DFT results

With PBEsol, we obtain for ZrNi$_{2}$P$_{2}$ [No. 139] a density of states within about 0.4 eV of the Fermi level of 0.381 states/eV per atom.
Calculations on Ga substituting for Ge (site 2 of 3) in ZrMn6Ge6 [P6/mmm] (16.7% Ga) with AM05 yield a density of states within about 0.4 eV of the Fermi level of 0.646 states/eV per atom, a spin polarisation near the Fermi level of 23.97 %, a net spin moment of the cell of 11.38 μB and a largest spin moment on one atom of 1.977 μB.
With r²SCAN, we obtain for a neutral W vacancy in WNi2 [Immm] (27-atom cell) a density of states within about 0.4 eV of the Fermi level of 0.659 states/eV per atom.
With PBEsol, we obtain for a Zr dopant on a Hf site ($\mathrm{Zr_{Hf}}$) in Ti$_{3}$HfCN$_{3}$ [No. 221] (1 out of 4) a density of states within about 0.4 eV of the Fermi level of 0.369 states/eV per atom.
With PBEsol, we obtain for a vanadium dopant on a Ti site in TiIr$_{2}$Ga [No. 123] (1 out of 8) a density of states within about 0.4 eV of the Fermi level of 0.593 states/eV per atom, a spin polarisation near the Fermi level of 16.85 %, a net spin moment of the cell of 1.429 μB and a largest spin moment on one atom of 1.164 μB.
With SG4, we obtain for LaPdIn$_{4}$Ga$_{2}$ [No. 123] a density of states within about 0.4 eV of the Fermi level of 0.306 states/eV per atom.
With TPSS, we obtain for Ca$_{2}$CoSn$_{8}$ [No. 123] a density of states within about 0.4 eV of the Fermi level of 0.455 states/eV per atom.
With r²SCAN, we obtain for Ag$_{26}$Ge [No. 225] a density of states within about 0.4 eV of the Fermi level of 0.263 states/eV per atom.
With r²SCAN, we obtain for Ga$_{5}$Al$_{3}$N$_{6}$P$_{2}$ [No. 8] a density of states within about 0.4 eV of the Fermi level of 0.027 states/eV per atom.
Calculations on a Ta dopant on a Nb site ($\mathrm{Ta_{Nb}}$) in Nb$_{2}$Cr$_{3}$Si [No. 194] (Ta doping level: 25%) with r²SCAN yield a density of states within about 0.4 eV of the Fermi level of 0.497 states/eV per atom.
Calculations on a neutral Rh vacancy defect ($\mathrm{Vac_{Rh}}$) (site 3 of 3) in SrLa$_{2}$Rh$_{9}$ [No. 166] (36-site supercell) with HSE06 yield a density of states within about 0.4 eV of the Fermi level of 0.647 states/eV per atom.
Calculations on L10 NiPt with optB88-vdW yield a density of states within about 0.4 eV of the Fermi level of 1.529 states/eV per atom, a spin polarisation near the Fermi level of -27.44 % and a largest spin moment on one atom of 0.615 μB. Measurements on Ni0.5Pt0.5 (alloy, Fm-3m) find an ordered moment of 0.28 μB (for Ni, magnetic diffuse neutron scattering).
With r²SCAN, we obtain for Zr$_{2}$Co$_{3}$Al [No. 194] a density of states within about 0.4 eV of the Fermi level of 0.868 states/eV per atom.
With PBEsol, we obtain for Cu2CdSnSe2Te2 [Fmm2] a density of states within about 0.4 eV of the Fermi level of 0.151 states/eV per atom.
Calculations on a neutral Hf vacancy defect ($\mathrm{Vac_{Hf}}$) in HfRuSb [No. 216] (24-site supercell) with PBEsol yield a density of states within about 0.4 eV of the Fermi level of 0.831 states/eV per atom.
Calculations on a Sb dopant on an As site ($\mathrm{Sb_{As}}$) in La$_{2}$AsSe [No. 141] (1 out of 8) with LDA yield a density of states within about 0.4 eV of the Fermi level of 0.378 states/eV per atom.
With HSE06, we obtain for a Nb dopant on a Si site ($\mathrm{Nb_{Si}}$) in A15 trichromium silicide (1 out of 8) a density of states within about 0.4 eV of the Fermi level of 0.500 states/eV per atom.
With r²SCAN, we obtain for a Zr dopant on a Ti site ($\mathrm{Zr_{Ti}}$) (site 2 of 2) in Ti$_{3}$NiS$_{6}$ [No. 163] (1 out of 12) a density of states within about 0.4 eV of the Fermi level of 0.444 states/eV per atom.
Calculations on a Zn dopant on a Cu site ($\mathrm{Zn_{Cu}}$) in Zr$_{2}$CuS$_{4}$ [No. 141] (1 out of 4) with optPBE-vdW yield a density of states within about 0.4 eV of the Fermi level of 0.423 states/eV per atom.
With PBEsol, we obtain for a Pb dopant on a Mg site ($\mathrm{Pb_{Mg}}$) in MgAu$_{3}$Cu [No. 15] (1 out of 6) a density of states within about 0.4 eV of the Fermi level of 0.285 states/eV per atom.
Calculations on a neutral vanadium-on-W antisite in V$_{2}$W [No. 227] (24-site supercell) with TPSS yield a density of states within about 0.4 eV of the Fermi level of 0.603 states/eV per atom.
Calculations on a neutral Zr vacancy defect ($\mathrm{Vac_{Zr}}$) in ZrMnRh$_{2}$ [No. 123] (32-site supercell) with PBEsol (remark: not the ground state) yield a density of states within about 0.4 eV of the Fermi level of 0.690 states/eV per atom, a spin polarisation near the Fermi level of 17.62 %, a net spin moment of the cell of 35.78 μB and a largest spin moment on one atom of 3.786 μB.
With AM05, we obtain for V$_{3}$Rh$_{5}$ [No. 38] a density of states within about 0.4 eV of the Fermi level of 1.028 states/eV per atom.
Calculations on KNp$_{2}$Se$_{6}$ [No. 71] with PBEsol yield a density of states within about 0.4 eV of the Fermi level of 1.366 states/eV per atom, a spin polarisation near the Fermi level of 93.05 % and a largest spin moment on one atom of 3.122 μB.